Calculations on hexagonal LiZnAs (P6_3/mmc) with PET-OMAD-S (machine-learned potential) yield a volume per atom of 17.7 Å3/atom.

With PBEsol, we obtain for cubic Ba2TlTaO6 (Fm-3m) (under uniaxial strain of +0.8% in the [001] direction) a volume per atom of 14.8 Å3/atom.

Calculations on trigonal GaGeSb (P-3m1) with HSE12s+SOC yield a volume per atom of 27.1 Å3/atom.

Calculations on rhombohedral BiSbAs2 (R3m) (under uniaxial strain of +0.5% in the [1-100] direction) with HSE06+D3(BJ) yield a volume per atom of 26.0 Å3/atom.

Calculations on orthorhombic HfSn2GeO8 (Cmmm) with LDA yield a volume per atom of 11.2 Å3/atom.

With HSE06, we obtain for tetragonal TiVGe (P4/nmm) a volume per atom of 14.8 Å3/atom.

Calculations on tetragonal Zr3HfZn4 (P4/mmm) with r²SCAN yield a volume per atom of 18.2 Å3/atom.

Calculations on TiO2 (C2/m) with PET-OMat-S (machine-learned potential) yield a volume per atom of 12.0 Å3/atom. Experiment gives TiO2 (P42/mnm) a volume of 10.41 Å³/atom (diffraction).